Simulation summary

crystal; space group; system; theory; remark; V/N [Å3/atom]; experimental value
In2Al3As5; I-4m2, #119; at 2 GPa; PET-MAD-S 1.6 (machine-learned potential); -; 24.2; -
ScInN2; P4mm; -; DFT (r2SCAN); -; 12.0; -
ScTi4Cu; P4/mmm, #123; -; PET-MAD-S 1.6 (machine-learned potential); doubtful: it relaxed to a cell whose proportions differ from the given one's by over 8%; 17.5; -
SrCaAg3In; Cm, #8; -; GAM; -; 28.3; -
Sn2Si2CGe3; Amm2, #38; at 4 GPa; DFT (r2SCAN); -; 20.5; -
Y2AlSi2; C2/m, #12; -; DFT (LDA); -; 19.3; Y2AlSi2 (Immm): volume 20.17 Å³/atom (diffraction)
Cs2H2TeSe; P1; -; rMS-RPBEl; -; 44.3; -
Lu3ScS4F4; I4mm, #107; -; DFT (PBEsol); -; 14.6; -
HfMoTe4; P2, #3; -; vdW-DF; -; 31.3; -
CsLiZrF6; P312, #149; -; SCAN0; -; 18.2; -
Y5SbP4; Immm, #71; -; hybrid DFT (HSE06); -; 24.1; -
beta-SrBr2; Fm-3m; -; PET-MAD-S 1.6 (machine-learned potential); -; 33.7; SrBr2 (P4/n): volume 32.22 Å³/atom (diffraction)